compound & symmetry & case & experiment & functional & remark & result \\
\hline
AlRuO$_{4}$ & P2$_{1}$/c & - & - & r2SCAN & - & site magnetic moment (max.) 1.40 Bohr magnetons; μ_0M_s 0.00 T; min(E$_{non}$-FM) − E$_{FM}$ -166 meV per magnetic atom \\
GaVO$_{2}$ & R$\bar{3}$m & point defect Va$_{O}^{0}$ & - & r2SCAN with the RPA's correction & - & O vacancy formation energy with RPA correction 4.68 eV \\
Sc$_{6}$Ga$_{2}$N & Fm$\bar{3}$m & - & - & r2SCAN & - & calculated band gap 0.00 eV \\
Pr$_{2}$SeS$_{2}$ & Pnma & temperature: 300, doping: 20 & - & r2SCAN & - & complexity factor (p-type, 10²⁰ carriers/cm³, 300 K) 1.2; p-type PF_max (300 K, τ = 10 fs) 5.8 μW/(cm K²); maximum p-type power factor along the best axis at 300 K (τ = 10 fs) 7.5 μW/(cm K²); p-type power factor anisotropy at 300 K (best-axis peak over worst-axis value at the same doping) 1.7 \\
YZr2O5Cl & P21/c & - & - & PBEsol & - & shear modulus 50 GPa; modulus of elasticity in tension 123 GPa \\
Tl2Nb4O11 & C2 & - & - & r2SCAN+rVV10 & - & calculated band gap 2.25 eV \\
BaBr$_{2}$ (barium bromide) & P$\bar{3}$m1 & - & - & r2SCAN+rVV10 & - & net magnetization 0.00 μB/atom \\
LiMgZnBeScSe$_{5}$ & P1 & - & - & r2SCAN & - & net magnetization 0.00 μB/atom \\
ordered W$_{0.5}$Mo$_{0.5}$Se$_{2}$ & Pmma & point defect V$_{Se}^{0}$, under selenium-rich conditions & - & HSE06+D3 & - & E$_{form}$ 3.28 eV \\
Th$_{4}$Si$_{3}$Bi & R$\bar{3}$m & (01$\bar{1}$8) surface plane & - & r2SCAN+rVV10 & - & surface energy per unit area 1.05 J/m2 \\
NiSn3Sb4 & I-42m & - & - & HSE06+D3 & - & calculated band gap 0.00 eV \\
NiF3 & R-3 & - & - & r2SCAN+U & - & net magnetization 0.25 μB/atom \\
SiC$_{2}$ (silicon dicarbide) & Pna2$_{1}$ & - & - & r2SCAN & - & electron DOS mass 1.59 m_0; DOS effective mass m$_{d}$* for holes 0.55 m_0; minimum energy separation to the next conduction band for states near the CBM 0.18 eV; electron effective mass in the lightest direction 0.58 m_0; effective electron mass m$_{n}$* in the direction of largest mass 0.71 m_0; energy of the lowest opposite-spin conduction state above the conduction band minimum 0.00 eV \\
Sc$_{2}$Fe$_{3}$Co & R$\bar{3}$m & (10$\bar{1}$4) surface plane & - & r2SCAN & - & surface energy per unit area 2.28 J/m2 \\
B2 cobalt monosilicide & - & (110) surface plane & - & r2SCAN & - & surface energy per unit area 1.02 J/m2 \\
Ni$_{2}$Ga$_{3}$ & P$\bar{3}$m1 & point defect V$_{Ni}^{0}$, under nickel-rich conditions & - & r2SCAN & - & E$_{form}$ 1.22 eV \\
ScIr$_{5}$As & P4/mmm & - & - & r2SCAN & - & mass density 16.63 g cm⁻³; decomposition energy (negative if stable) 168 meV/atom; cohesive energy (E$_{coh}$) 6.43 eV atom⁻¹; density of states at the Fermi energy 0.70 per eV per atom \\
ZnInGa2AsS4 & P1 & - & - & HSE06 & - & calculated direct gap E$_{g}$^dir 2.72 eV; calculated energy gap including spin-orbit interaction 2.69 eV \\
HoOF (holmium oxyfluoride) & Pnma & - & - & HSE06 & 4f levels left out & calculated band gap 7.24 eV \\
ZnIn2SnO6 & R3 & - & - & HSE06 & - & calculated direct gap E$_{g}$^dir 2.89 eV; calculated energy gap including spin-orbit interaction 2.88 eV \\
LiBSe$_{2}$ & P$\bar{4}$m2 & - & - & r2SCAN+rVV10 & - & net magnetization 0.00 μB/atom \\
CaSnF$_{6}$ & P4$_{2}$/mcm & - & - & r2SCAN+rVV10 & - & mass density 4.32 g cm⁻³; decomposition energy (negative if stable) -78 meV/atom; cohesive energy (E$_{coh}$) 4.70 eV atom⁻¹ \\
PdAl$_{2}$ & I4/mmm & - & - & r2SCAN & - & mean atomic volume 14.9 Å³ per atom \\
HoAgO2 & R-3m & - & - & r2SCAN & - & mean atomic volume 16.2 Å³ per atom \\
BeS & R3m & - & BeS (F-43m): formation enthalpy -233 kJ/mol (298 K, thermochemical tables) & r2SCAN & - & formation energy per atom -1.22 eV atom⁻¹ \\
IrPd$_{8}$Au$_{3}$Sn$_{12}$ & P2/m & - & - & r2SCAN & - & shear modulus 32 GPa; modulus of elasticity in tension 87 GPa \\
Nd2MgHfO6 & P21/c & - & - & r2SCAN & - & shear modulus 83 GPa; modulus of elasticity in tension 211 GPa \\
CsMgSb & P4/nmm & - & - & r2SCAN+rVV10 & - & mean atomic volume 35.7 Å³ per atom \\
Na6MgCd3Sb2O12 & P2 & - & - & r2SCAN & - & mean atomic volume 12.2 Å³ per atom \\
W2CoSn & I4/mmm & (001) surface & - & r2SCAN & - & workfunction 4.93 eV \\
LiCu$_{2}$Se$_{2}$ & P$\bar{4}$2$_{1}$m & slab: large & - & r2SCAN & - & ΔE_H* (r2SCAN) 0.24 eV; ΔE$_{ads}$(CO) at the r²SCAN level -0.89 eV \\
Sr$_{16}$Ca$_{7}$AlW$_{7}$SbO$_{48}$ & P1 & - & - & r2SCANh & - & net magnetization 0.00 μB/atom \\